Experiment gives unstrained TeO2 (alpha-TeO2 tetragonal, P41212) a highest zone-centre phonon of 784 cm⁻¹ (single crystal, polarized Raman). DFT (r2SCAN) gives gamma-tellurium dioxide (-1.2% uniaxial strain along [100]) (remark: without LO-TO splitting) a highest-frequency Γ mode without LO–TO splitting of 812 1/cm.